Calculated properties

Li8Pt4GaSb3 in P-43m | r²SCAN | magnetic moment: 0.00 μB/atom
K2CuF4 in I4/mmm | r²SCAN | theoretical energy gap: 0.00 eV
BaAc2PtO5 in P4/mbm | r²SCAN | magnetic moment: 0.00 μB/atom
Ca4Rh7P6 in Im-3m | a learned potential, at 300 K with vibrations, on a structure that the potential relaxed and DFT didn't | volume at 300 K from a machine-learned potential including vibrational effects: 15.81 A^3/atom
ordered Ba0.5Sr0.5Bi3 in Fm-3m | r2SCAN+rVV10 | E_form: -0.53 eV per atom
RhSbTe in P2_13 | r²SCAN | DOS effective mass of electrons mde: 3.80 m_e | r2SCAN electron effective mass mn* (minimum over directions): 1.31 m_e | largest principal electron effective mass (r²SCAN): 1.31 m_e | splitting between the lowest and next conduction bands at the conduction band minimum: 0.05 eV | hole DOS mass: 1.63 m_e | effective hole mass mh* along the direction of smallest mass: 0.30 m_e
AgAl in P2_13, compare: mixture | PBEsol | PBEsol equilibrium volume: 16.36 A^3/atom | E_form at the PBEsol level: -0.057 eV per atom; vs observed: AgAl (R-3m): volume 17.18 Å³/atom (diffraction)
LiNiGe2 in Pbam, wavelength: 800, thickness: 10 | r2SCAN, from the optical spectrum | plasma frequency of the Drude term: 2.79 eV
FeCoP in Pnma | r²SCAN | largest local moment: 2.15 μB | absolute DOS spin polarization at EF: 42 %
LaGeSb in Cmcm | r2SCAN+rVV10 | theoretical energy gap: 0.00 eV
Hg2ZnTe2Br2 in I2_12_12_1, temperature: 300 | Boltzmann equation in PET-MAD, on a structure that the potential relaxed and DFT didn't | MLIP-BTE ⟨κ_lat⟩ at 300 K: 0.28 W/m·K | largest eigenvalue of the κl tensor at 300 K (MLIP + BTE): 0.30 W/m·K | lattice thermal conductivity along the least conductive direction at 300 K (BTE, machine-learned potential): 0.25 W/m·K | κph anisotropy ratio (max/min, 300 K, MLFF + BTE): 1.18 | isotropic average of κl at 300 K in the absence of isotopic disorder (MLFF-based Boltzmann transport calculation): 0.28 W/m·K | mean frequency-normalised phonon linewidth at 300 K from MLIP-based Boltzmann transport: 5.1 %
Sc2Zr3Bi3 in P6_3/mcm | PBE | volume per atom: 23.9 A^3/atom
Mg2AsI in P-3m1 | r2SCAN+rVV10 | volume per atom: 26.1 A^3/atom
K3YBi2 in P6_3mc | HSE06 | theoretical smallest valence-to-conduction band separation at the same k-point: 1.03 eV
Ba3Ti2O7 in Fmm2 | r²SCAN | maximum thickness-extensional electromechanical coupling coefficient k_t²: 33.1 % | maximum longitudinal piezoelectric strain coefficient d: 62.6 pC/N | maximum longitudinal piezoelectric stress coefficient e: 4.78 C/m2 | max. g33 over all orientations: 93.7 mV m/N | dh: 25.7 pC/N | maximum shear-mode piezoelectric charge constant among all cuts: 134.7 pC/N
Rb2TiO3 in Cmcm | HSE06 | theoretical energy gap: 5.16 eV
CsBSe2 in Cmce | r2SCAN+rVV10 | E_form: -0.79 eV per atom
Hg3SiF6 in P2/m | r2SCAN+rVV10 | density: 7.34 g cm⁻³ | ΔE vs. competing phases: -26 meV/atom
NaYF4 in P4/mmm | HSE06 | theoretical smallest valence-to-conduction band separation at the same k-point: 9.46 eV
thortveitite-type Sc2Si2O7 | HSE06 | theoretical smallest valence-to-conduction band separation at the same k-point: 6.62 eV
Al2HfO5 in P2/m | r²SCAN | density: 4.87 g cm⁻³ | ΔE vs. competing phases: 127 meV/atom | atomization energy per atom: 6.84 eV per atom
Be2ZrF8 in P-42m | r²SCAN | E_form: -3.67 eV per atom
LiCa3NbN4 in P-1 | r²SCAN | volume per atom: 15.2 A^3/atom
Y2Ru2I in P6_3/mmc | r2SCAN+rVV10 | theoretical energy gap: 0.00 eV